Calculated properties

| formula | symmetry | case | measured | functional | calculated bandgap [eV] |
|---|---|---|---|---|---|
| Zn4InAlO7 | P63/mmc, #194 | - | - | HSE03 | 2.74 |
| W2NbS6 | P-6m2, #187 | - | - | DFT-r2SCAN | 0.00 |
| Fe2CoNiGe8 | Immm, #71 | (010) biaxial strain, ε = -0.8% | - | DFT-HSE06 | 0.00 |
| CdP2 | Pna21 | -1% biaxial strain in the (100) plane | unstrained CdP2 (P43212): band gap = 2.06 eV (single crystal, 300 K) | GLLB-SC | 2.37 |
| YAu2GaAl | P4/nmm, #129 | - | - | DFT (LDA) | 0.00 |
| MgSnAs2 | Cm | - | - | DFT-r2SCAN | 0.00 |
| Ba4SbTe2Br | I4/mmm, #139 | - | - | DFT-HSE06 | 1.25 |
| Ir3Pt2Al5 | P4/mmm, #123 | (001)-plane biaxial strain: +2%, cell clamped out of plane | - | DFT-HSE06 | 0.00 |
| ordered In0.8Ga0.2P0.6As0.4 | Imm2, #44 | (001)-plane biaxial strain: +2%, cell clamped out of plane | - | DFT-HSE06 | 0.77 |
| TaNbS4 | R3m | - | - | HSE06+D3(BJ) | 0.00 |
| BeCd3S4 | P-43m, #215 | - | - | DFT-r2SCAN | 2.17 |
| Al6NP4As | P3m1, #156 | under 6 GPa | - | M06-SX | 1.23 |
| AsS | C2/c, #15 | under 4.5 GPa | AsS (realgar, P21/c) at ambient pressure: band gap = 2.5 eV | HSE06+D3(BJ) | 1.50 |
| SrPt4Sn | F-43m | - | - | DFT-HSE06 | 0.00 |
| CH4N2Te | P4/nmm | - | - | RS-DDH | 4.67 |
| Zn3Se2Te | I-4m2, #119 | uniaxial [100] strain of +3% | - | PBE0-1/3 | 3.10 |
| C5RuSe5 | C2/c, #15 | - | - | r²SCAN0 | 2.60 |
| C12H8O4S4 | C2221, #20 | (001) biaxial strain, ε = +1.2% | - | HSE06+D3(BJ) | 2.50 |
| ordered Ga0.875Al0.125Te0.375Se0.625 | P3m1, #156 | under 2 GPa | - | HSE06+D3 | 1.12 |
| PtS | P42/m, #84 | (100) biaxial strain, ε = +2% | unstrained PtS (P42/mmc): band gap = 0.64 eV (thermal gap) | DFT (LDA) | 0.00 |
| ZnPb3O4 | Amm2 | - | - | GW (G₀W₀@r²SCAN) | 1.01 |
| NbSnPtTe6 | R3, #146 | (0001)-plane biaxial strain: +2%, cell clamped out of plane | - | DFT-HSE06 | 0.00 |
| Nb2Se3 | P21/m | +3% shear strain between [001] and [010] | unstrained Nb2Se3 (P21/m): band gap = 0 eV (a metal, no gap) | DFT-PBEsol | 0.00 |
| ordered Ga0.875Al0.125Se0.625S0.375 | P3m1, #156 | (0001) biaxial strain, ε = +2.25% | - | SOGGA | 0.76 |